| Formula | Symmetry | expt. | Theory | Remark | Calculated band gap [eV] |
|---|---|---|---|---|---|
| B1 Si1 V1 | Cmcm | - | GGA-PBE | - | 0.0 |
| Co7 Ga2 Ge2 Nb4 | Fmm2 | - | r2SCAN meta-GGA | - | 0.0 |
| Br7 Si3 | P-1 | - | r²SCAN+D4 | - | 2.3 |
| Bi1 Eu1 O3 Sr2 | C2 | - | r²SCAN+rVV10 | - | 0.0 |
| DyMgCu2 | Fm-3m | - | GGA-PBE | 4f levels left out | 0.0 |
| CH3NCl5 | P-3m1 | - | r²SCAN+D4 | - | 3.3 |
| Co3 Cr1 I8 | C2/m | - | r²SCAN+U+rVV10 | - | 0.7 |
| Ag2 Al1 B1 S4 | P2221 | - | HSE06 hybrid DFT | - | 3.1 |
| Ag1 Ba1 Nd1 Te3 | Cmcm | - | GGA-PBE | 4f levels left out | 0.8 |
| β-NaVO3 | Pnma | NaVO3 (C2/c): band gap = 3.1 eV (powder, 295 K, diffuse reflectance) | DD-r²SCANH | - | 6.2 |
| HfZrFe4 | F-43m | - | GGA-PBE | - | 0.0 |
| Cl6 K2 Li1 Rh1 | Fm-3m | - | HSE06 hybrid DFT | - | 2.9 |
| ordered SnSe0.5S0.5 | P21/m | - | HSE06 hybrid DFT | - | 0.9 |
| aluminum selenide | P61 | Al2Se3 (α): band gap = 3.1 eV | HSEsol | - | 2.9 |
| Bi3 F7 O1 | Cm | - | HSE06 hybrid DFT | - | 4.9 |
| Ba1 Be2 N2 | I4/mcm | - | HSE06 hybrid DFT | - | 2.3 |
| I4 Ir2 Te1 | Cm | - | HSE06 hybrid DFT | - | 1.8 |
| Ba1 Bi2 Li4 | R-3m | - | HSE06 hybrid DFT | - | 0.9 |
| USb2 | P4/nmm | band gap = 0 eV (a metal, no gap) | r2SCAN meta-GGA | - | 0.0 |
| Ir1 Os1 Si1 Y1 | F-43m | - | HSE06 hybrid DFT | - | 0.7 |
| Al3RhO6 | Cm | - | HSE06 hybrid DFT | - | 3.8 |
| Al1 Ca1 F6 Rb1 | F-43m | - | HSE06 hybrid DFT | - | 9.6 |
| SrLaTiMoO6 | P-1 | - | r2SCAN meta-GGA | - | 0.9 |
| B4 Mn1 Zr1 | Pbam | - | r2SCAN meta-GGA | - | 0.0 |
| Pr1 Ru2 Si2 | I4/mmm | - | GGA-PBE | 4f levels left out | 0.0 |
| Na2V2OSe2 | I4/mmm | - | r²SCAN+rVV10 | - | 0.9 |
| barium dimolybdate | I4/mmm | - | r²SCAN+rVV10 | - | 0.0 |
| Be1 Mg2 Se3 | Cmc21 | - | HSE06 hybrid DFT | - | 4.0 |
| As1 K2 O5 V1 | Pm | - | HSE06 hybrid DFT | - | 2.1 |
| CsCaCl3 | Cmcm | - | HSE06 hybrid DFT | - | 6.6 |
| Co1 Ga1 H5 Li1 | P21/m | - | HSE06 hybrid DFT | - | 0.7 |
| Be1 K2 O8 S2 | C2 | - | DD-r²SCANH | - | 10.2 |